DFT results

With GGA-PBEsol, we obtain for alpha-quartz SiO2 [P3221, #154] (remark: without LO-TO splitting) a highest zone-center phonon frequency of 1140 cm⁻¹. Experimentally, it has a highest zone-centre phonon of 1157 cm⁻¹ (1.5 K, infrared reflectivity fit).

With GGA-PBEsol, we obtain for Cu2 S2 Tl1 [I4/mmm, #139] a resistivity times mean free path, ρλ (along c) of 45.38 10⁻¹⁶ Ω m².

With HSE, we obtain for ordered KTa0.5Nb0.5S3 [R3m, #160] (pressure: 4 GPa) a calculated band gap of 0.82 eV.

Calculations on HfMo2N3 [Cm] with PET-MAD-S 1.6 (machine-learned potential) (remark: without LO-TO splitting) yield a highest zone-center phonon frequency of 566 cm⁻¹.

Calculations on layered perovskite Rb2MgF4 with GGA-PBE yield a mean electron effective mass of 0.49 electron masses.

Calculations on Co4 Fe2 In1 Pb1 [R-3m, #166] with SevenNet-0 (machine-learned potential) yield a shear modulus (Hill average) of 35.67 GPa, a Young's modulus (Hill average) of 100.3 GPa, an elastic constant C11 of 240.0 GPa, an elastic constant C12 of 157.6 GPa, an elastic constant C13 of 140.0 GPa and an elastic constant C33 of 250.2 GPa.

Calculations on 2H-WSe2 [P63/mmc] (-1% biaxial strain in the (0001) plane) with GFN1-xTB (tight binding) yield a lowest optical phonon at the zone centre (negative if imaginary) of 24.08 cm⁻¹.

With rev-vdW-DF2, we obtain for 1T-CrS2 (+1.6% biaxial strain in (0001), no Poisson relaxation) a mean distance to the nearest neighbour of 2.352 Å, a shortest distance from S to its first shell of neighbours of 2.352 Å and a longest distance from S to its first shell of neighbours of 2.352 Å.

With GGA-PBEsol, we obtain for BaPbZr2O6 [Cm] a volume of 14.5 Å³ per atom.

With GGA-PBE, we obtain for Ga6 Mg4 Ni5 [R3m, #160] a formation energy of -0.21 eV per atom.

Calculations on As4Ga3AlN8 [P3m1] with LDA yield a density of states within about 0.4 eV of the Fermi level of 0.243 states/eV per atom.

Calculations on Ge1 Ni2 Pt1 Si2 [Pm, #6] with PET-OMat-S (machine-learned potential) yield a volume of 13.3 Å³ per atom.